Calculated properties

* Co2TlSe2 (space group I4/mmm): DFT-PBEsol V/N 18.8 A^3/atom [experimental value: volume = 19.73 Å³/atom (diffraction)]
* WMoSe4 (space group P-3m1): rev-vdW-DF2 V/N 20.6 A^3/atom